DFT results

| Compound | Symmetry | Method | Atomic volume [Å³/atom] | experimental value |
|---|---|---|---|---|
| Ni3CuP8 | P-1 | DFT-r2SCAN | 15.0 | - |
| K6HCl3 | R3m | r2SCAN+rVV10 | 36.5 | - |
| CdGeO3 ilmenite | R-3 | rev-vdW-DF2 | 11.6 | CdGeO3 (C2/c): volume = 12.98 Å³/atom (diffraction) |
| CaAu4Zn2 | I4/mmm | r2SCAN+rVV10 | 17.9 | - |
| AuAlGeS4 | I-4 | r2SCAN+rVV10 | 21.2 | - |
| Cs2TiWN4 | I-4 | DFT-r2SCAN | 20.2 | - |
| Na2Ir(HF2)F4 | C2/m | DFT-r2SCAN | 12.2 | - |
| La2Mg3Cd | P6_3/mmc | DFT-r2SCAN | 27.3 | - |
| rutile TiO2 | - | DFT-PBEsol | 10.3 | volume = 10.38 Å³/atom (diffraction) |
| CaHgSn6 | Fm-3m | DFT-r2SCAN | 26.9 | - |
| KLaMo2O6 | Fm-3m | DFT-r2SCAN | 12.5 | - |
| TeI | C2/m | r2SCAN+D4 | 41.2 | volume = 37.97 Å³/atom (diffraction) |
| Na2Be3Al2F14 | P1 | r2SCAN+rVV10 | 12.6 | - |
| CsP2 | Cmcm | r2SCAN+rVV10 | 34.9 | - |
| H3SI | R3m | DFT-r2SCAN | 18.8 | - |
| LaPS | P21/m | r2SCAN+rVV10 | 23.1 | - |
| Sb2AsF9 | Ama2 | DFT-r2SCAN | 16.6 | - |
| ScTa2C2N | P4/nmm | r2SCAN+rVV10 | 11.1 | - |
| BiSbTeSe2 | R3m | r2SCAN+rVV10 | 29.9 | - |
| fluorite-type PtGa2 | Fm-3m | DFT-r2SCAN | 17.4 | volume = 17.21 Å³/atom (diffraction) |
| Lu2HgS4 | Fd-3m | DFT-r2SCAN | 24.3 | - |
| Ca2ScN2 | P-3m1 | DFT-PBEsol | 17.4 | - |
| CaSiH | Cmcm | r2SCAN+rVV10 | 16.6 | - |
| wurtzite GaSb | - | r2SCAN+rVV10 | 28.4 | - |